fct iron platinum, under 6 GPa pressure by LDA -> total magnetic moment per atom 1.5 μB per atom [experiment: FePt (P4/mmm) at ambient pressure: net moment 1.7 μB/atom]
Mn3Sn (space group P4mm) by HSE06 (remark: doubtful) -> total magnetic moment per atom 0.0 μB per atom
TiAgCu (space group I4mm), on the lattice of ZrAgCu by WC -> total magnetic moment per atom 0.2 μB per atom
Bi2 Br1 O4 Tm1 (space group P4/mmm, tetragonal), +1.5% biaxial strain in (001), no Poisson relaxation by HISS -> total magnetic moment per atom 0.2 μB per atom
alpha-oxygen, under 3 GPa pressure by BLYP+D3 -> total magnetic moment per atom 1.0 μB per atom
CrPd2 (space group Fmmm) by HSE06 -> total magnetic moment per atom 0.0 μB per atom
Fe1 Ni4 Rh1 (space group Amm2, orthorhombic) by HSE06 (remark: doubtful: the cell isn't fully relaxed) -> total magnetic moment per atom 1.2 μB per atom
Mn3 Ti2 Y1 (space group P4/mmm, tetragonal) by mBEEF (remark: doubtful: the cell isn't fully relaxed) -> total magnetic moment per atom 1.2 μB per atom
RhCuAg4 (space group Pmmm) by BLYP -> total magnetic moment per atom 0.1 μB per atom
B2 Ni1 Pr1 (space group Amm2, orthorhombic), in the PrNiC2 lattice by r2SCAN -> total magnetic moment per atom 0.5 μB per atom
Co1 Ni2 Pd1 (space group R-3m, rhombohedral) by r2SCAN+rVV10 -> total magnetic moment per atom 0.9 μB per atom
Co1 Cu2 In2 (space group P3m1, trigonal), under 8 GPa pressure by HSE12s (remark: doubtful: the run may have ended in a false, metastable or unconverged electronic or spin state) -> total magnetic moment per atom 0.4 μB per atom
F6 Mo1 Sr1 (space group C2/m, monoclinic), biaxial ε_∥ = -0.75%, (100) plane by LDA -> total magnetic moment per atom 0.2 μB per atom
Co5 Nb1 Ti4 (space group P4/mmm, tetragonal), under 4.5 GPa pressure by r2SCAN -> total magnetic moment per atom 0.5 μB per atom
La3 Mn1 N1 (space group P4/mmm, tetragonal) by HSE06 (remark: doubtful) -> total magnetic moment per atom 0.7 μB per atom
Gd3 O1 Sc1 (space group Pm-3m, cubic), biaxial ε_∥ = +1.2%, (001) plane by HSE06 (remark: not the ground state) -> total magnetic moment per atom 4.9 μB per atom